DFT results

Within SevenNet-0 (machine-learned potential), WTiSi2 (space group Pmc21, orthorhombic) is found to have a formation energy of -0.55 eV per atom.

Rb2TaNbO6 (space group Pm, monoclinic) was studied in DFT (LDA), where its calculated band gap equals 2.03 eV.

A nanosheet of Zn3FeBr8 was studied in DFT-r2SCAN, where its work function equals 5.37 eV.

Within PET-OMat-S (machine-learned potential), CuCrTe2 (space group P-3m1, trigonal) is found to have a shear modulus (Hill average) of 15.56 GPa, a Young's modulus (Hill average) of 43.25 GPa, an elastic constant C11 of 102.7 GPa, an elastic constant C12 of 52.94 GPa, an elastic constant C13 of 52.61 GPa and an elastic constant C33 of 75.11 GPa.

Within MACE-MPA-0 (machine-learned potential), Al8P7As (space group Pmm2, orthorhombic) is found to have a volume of 21.0 Å³ per atom.

Within optB88-vdW, PtPb4 (space group Ccce, orthorhombic) (lattice parameters set to PtSn4 values) is found to have a density of states within about 0.2 eV of the Fermi level of 0.349 states/eV per atom.

MgIn2HfO6 (space group P-3m1) (+0.75% uniaxial strain along [11-20]) was studied in DFT-r2SCAN, where its lattice constant a equals 3.480 Å, its lattice constant c equals 12.04 Å, its density equals 6.911 g/cm³, its mean distance to the nearest neighbour equals 2.087 Å, its shortest distance from Mg to its first shell of neighbours equals 2.229 Å and its longest distance from Mg to its first shell of neighbours equals 2.253 Å.

Pb2Sn2S3Te (space group Pmmm, orthorhombic) was studied in BLYP (remark: doubtful: it includes the strain energy of another functional's geometry), where its formation energy equals -0.49 eV per atom.

AuZn3SbO6 (space group R-3c, rhombohedral) was studied in PW91 (remark: doubtful: it includes the strain energy of another functional's geometry), where its formation energy equals -0.97 eV per atom.

InMnO3 (space group P63/mmc, hexagonal) (FM ordering) was studied in DFT-r2SCAN, where its density of states within about 0.2 eV of the Fermi level equals 0.100 states/eV per atom, its spin polarisation near the Fermi level equals 99.92 % and its largest spin moment on one atom equals 3.269 μB. In experiments on InMnO3 (P63cm), the ordered moment is 3.25 μB (for Mn, at 1.5 K, by neutron diffraction, on a powder).

Within DFT-PBEsol, Cs2HgS2 (space group Pbam) (-1.2% biaxial strain in the (010) plane) is found to have a longest distance from Cs to its first shell of neighbours of 4.469 Å and a strain normal to the (010) plane of 1.180 %.

Sr2GaVO6 (space group P4/mmm, tetragonal) was studied in DFT-PBEsol, where its density of states within about 0.2 eV of the Fermi level equals 0.093 states/eV per atom.

Within DFT-PBE, Mg10TlIn (space group C2, monoclinic) is found to have a volume of 23.1 Å³ per atom.

Within DFT-HSE06, Cu2FeSnSe4 (space group I-42m) is found to have a largest spin moment on one atom of 3.504 μB.

Within DFT-PBE, Hg2SSe (space group R3m, rhombohedral) (remark: doubtful) is found to have a volume of 28.9 Å³ per atom.

Nb2CN (space group Pmm2, orthorhombic) (biaxially strained by +2% in the (100) plane) was studied in SevenNet-l3i5 (machine-learned potential), where its volume equals 11.8 Å³ per atom.

Cs2PbSnI6 (space group P4/m, tetragonal) (biaxially strained by -3.6% in the (001) plane) was studied in mBJ, where its calculated smallest direct gap equals 0.925 eV. As measured, CsPb0.5Sn0.5I3 (alloy, Pnma) has a band gap of 1.34 eV (film, optical absorption).

BaMnZn2 (space group P4/mmm, tetragonal) (ferromagnetic (100) sheets with alternating magnetization) was studied in DFT-PBE, where its density equals 6.067 g/cm³ and its mean distance to the nearest neighbour equals 2.824 Å.

HfTiGe2 (space group Pmma, orthorhombic) was studied in PET-MAD-S 1.6 (machine-learned potential), where its formation energy equals -0.44 eV per atom.

Within HSE06@PBE, SnGe3Se4 (space group Pm, monoclinic) (strained +3.38% in shear between [010] and [001]) is found to have a calculated smallest direct gap of 1.316 eV.

SnZnSe2 (space group P-6m2, hexagonal) was studied in r²SCAN+rVV10, where its density equals 4.673 g/cm³, its mean distance to the nearest neighbour equals 2.544 Å, its lattice constant a equals 3.969 Å, its lattice constant c equals 17.82 Å and its mean distance from the Se site to its 3 nearest neighbours equals 2.544 Å.

Within DFT-PBE, Hf3SnO8 (space group P-43m, cubic) is found to have a density of 9.644 g/cm³, a mean distance to the nearest neighbour of 2.073 Å, a lattice constant a of 5.126 Å and a mean distance from the Sn site to its 4 nearest neighbours of 1.994 Å.

MoCSi (space group I4mm, tetragonal) was studied in WC, where its density of states within about 0.2 eV of the Fermi level equals 0.412 states/eV per atom and its mean Fermi velocity equals 4.700 10⁵ m/s.

Within DFT-PBE, ZrSi3O8 (space group P-4m2) (remark: doubtful) is found to have a hole mass (harmonic mean over directions) of 1.850 m_e.

Within DFT-r2SCAN, GaAlSb2 (space group P-4m2, tetragonal) is found to have a hole mass (harmonic mean over directions) of 0.129 m_e.

Within EAM (force field), W3Ag (space group P2/m, monoclinic) is found to have a lowest optical phonon at the zone centre (negative if imaginary) of 83.77 cm⁻¹.

A sheet of C (+1.6% biaxial strain in its plane) was studied in DFT-PBEsol, where its lowest optical phonon at the zone centre (negative if imaginary) equals 879.3 cm⁻¹.

Hg2STe (space group P3m1, trigonal) (+2% [0001] uniaxial strain, lateral dimensions fixed) was studied in Stillinger-Weber (force field), where its lowest optical phonon at the zone centre (negative if imaginary) equals 45.21 cm⁻¹.

Within BLYP, Ti2CO2 (space group I-4m2, tetragonal) (under 8 GPa pressure) is found to have a volume of 12.3 Å³ per atom.

Within DFT-r2SCAN, Be4Se3S (space group P-43m, cubic) is found to have a density of 3.832 g/cm³, a mean distance to the nearest neighbour of 2.176 Å, a lattice constant a of 5.094 Å and a mean distance from the Be site to its 4 nearest neighbours of 2.206 Å.

NbMo (space group Cmmm, orthorhombic) was studied in DFT-PBE, where its bulk modulus equals 215 GPa.

Within DFT-HSE06, a sheet of Zr3TiSe4Te4 is found to have a work function of 4.90 eV.